Computed values

AlSiTe₃ (C2/m), under biaxial strain of +1.5% in the (001) plane, other dimensions fixed | r²SCAN+rVV10 | energy relative to the unstrained cell: 5.177 meV/atom | mean in-plane stress, positive in tension: 1.822 GPa
Cd₂Zn₂S₃Se (Pm) | DFT-PBEsol | bulk modulus: 65 GPa
Pd-Pt-Sn compound Pd₂PtSn (P4/mmm), under biaxial strain of -4.5% in the (001) plane, other dimensions fixed | DFT-r2SCAN (remark: doubtful: the average over energy may be far from the value at the Fermi level itself, and can even change the other way) | density of states within about 0.2 eV of the Fermi level: 0.266 states/eV per atom
mercuric fluoride (Pnma) | DFT-r2SCAN | formation energy: -1.6 eV per atom; vs experimental value: HgF2 (fluorite (C1), Fm-3m): formation enthalpy -422.6 kJ/mol (298.15 K)
SbSO (I4/mmm), -1% strain applied along the [110] axis | DFT-PBEsol (remark: without LO-TO splitting) | highest zone-center phonon: 508 cm⁻¹
cadmium silicon phosphide chalcopyrite, at p = 1 GPa | WC | computed band gap: 1.3 eV; vs experimental value: CdSiP2 (chalcopyrite, I-42d) at ambient pressure: band gap 2.2 eV (0 K)
Sc-Cu-Al compound Sc₃CuAl₂ (P4/mmm) | SevenNet-l3i5 (machine-learned potential) | formation energy: -0.4 eV per atom
Os-Pt compound OsPt₂ (P3̄m1) | BEEF-vdW | resistivity times mean free path, ρλ (in the basal plane): 4.828 10⁻¹⁶ Ω m² | resistivity times mean free path, ρλ (along c): 6.482 10⁻¹⁶ Ω m²
thallium(I) orthovanadate (Imm2), +1.5% [100] uniaxial strain, lateral dimensions fixed | DFT-HSE06 | computed band gap: 3.4 eV
LuLaN₂ (lutetium lanthanum nitride) (R3̄m) | SevenNet-l3i5 (machine-learned potential) | lowest optical phonon at the zone centre (negative if imaginary): 79.42 cm⁻¹
Nb-Au compound Nb₄Au (I4/m) | DFT-r2SCAN | volume: 18 Å³ per atom
Rh-Pd-Al compound Rh₂PdAl (I4/mmm), with the lattice vectors of Rh₂PdSn | optB88-vdW | computed band gap: 0.0 eV
BaCa₃Si₈ (barium calcium silicide) (R32) | MACE-MPA-0 (machine-learned potential) | volume: 23 Å³ per atom
Sc₂InBN₄ (Pm) | SOGGA | electron effective mass: 0.20 electron masses
Zn₂BrCl₃ (Fmm2) | rVV10 (remark: doubtful) | hole mass (harmonic mean over directions): 2.357 m_e
GaN (P42/mnm), at 12 GPa | GFN1-xTB (tight binding) | volume: 12 Å³ per atom; vs experimental value: GaN (P63mc) at ambient pressure: volume 11.52 Å³/atom (diffraction)
TiAuSi2 (P4/mmm) | DFT-HSE06 | lowest optical phonon at the zone centre (negative if imaginary): 68.13 cm⁻¹
Ta₄TiC₂N₃ (P3m1) | DFT-r2SCAN | magnetic moment: 0.1 μB per atom
Fr2TlInBr6 (Fm-3m) | PET-MAD-S 1.6+D3(BJ) (machine-learned potential) | longitudinal speed of sound in a polycrystal: 2.352 km/s | transverse speed of sound in a polycrystal: 1.127 km/s | elastic Debye temperature: 111.9 K
Sr₂CoAuP₂ (strontium cobalt gold phosphide) (P6̄m2) | DFT-r2SCAN (remark: doubtful) | magnetic moment: 0.3 μB per atom
Pt-Au-Cu-Zn compound PtAuCuZn (Pmmm) | SevenNet-l3i5 (machine-learned potential) (remark: without LO-TO splitting) | highest zone-center phonon: 185 cm⁻¹
rutile SnO2 (P42/mnm), at 10 GPa | GLLB-SC | electron effective mass: 0.27 electron masses; vs experimental value: SnO2 (P42/mnm) at ambient pressure: electron mass 0.3 m_e (density-of-states)
Ti-Ru-Al compound Ti₄Ru₃Al (P4/mmm) | DFT-PBEsol | lowest optical phonon at the zone centre (negative if imaginary): 91.39 cm⁻¹ | resistivity from phonons at 300 K (in the basal plane): 50.23 μΩ cm | resistivity from phonons at 300 K (along c): 89.37 μΩ cm | electron-phonon coupling constant λ: 0.403 | electrons' mean free path at 300 K: 5.443 nm
Co-Cu compound CoCu (Amm2) | DFT-PBEsol | lowest optical phonon at the zone centre (negative if imaginary): 119.7 cm⁻¹